DFT results

| Compound | Space group | Case | Functional | Remark | Result | experiment |
|---|---|---|---|---|---|---|
| Hf2WVO8 | C2/m | -2% biaxial strain in the (001) plane | MACE-MPA-0 (machine-learned potential) | - | energy relative to the unstrained cell 7.279 meV/atom; mean in-plane stress, positive in tension -4.708 GPa | - |
| LaPd2As2 | I4/mmm | +4.5% biaxial strain in the (001) plane, other dimensions held | DFT-r2SCAN | - | mean distance to the nearest neighbour 2.779 Å; shortest distance from As to its first shell of neighbours 2.605 Å; longest distance from As to its first shell of neighbours 2.614 Å | - |
| monoclinic Li<sub>4</sub>Mn<sub>5</sub>Sn<sub>3</sub>O<sub>16</sub> | Cm, no. 8 | - | PBE+U | - | lattice constant a 10.53 Å; lattice constant b 6.106 Å; lattice constant c 9.927 Å; β of the conventional cell 90.10 ° | - |
| orthorhombic Fe<sub>2</sub>Co<sub>2</sub>PdNi<sub>3</sub> | Pmm2, no. 25 | - | EAM (force field) | without LO-TO splitting | highest zone-center phonon 291 cm-1 | - |
| trigonal Cd<sub>3</sub>SnSe<sub>3</sub>Te | P3m1, no. 156 | - | DFT-PBEsol | without LO-TO splitting | highest zone-center phonon 180 cm-1 | - |
| CdF2 | - | sheet, +0.8% uniaxial strain along a shortest lattice vector | RPBE | doubtful | hole mass (harmonic mean over directions) 4.059 m_e | - |
| SrNbO3 | Cmcm | - | DFT-PBEsol | - | volume 12.6 Å³/atom | SrNbO3 (Pnma): volume = 13.07 Å³/atom (diffraction) |
| tetragonal HfZrGe<sub>2</sub>O<sub>8</sub> | I-4, no. 82 | under biaxial strain of -3% in the (001) plane | DFT-PBEsol | - | volume 10.0 Å³/atom | - |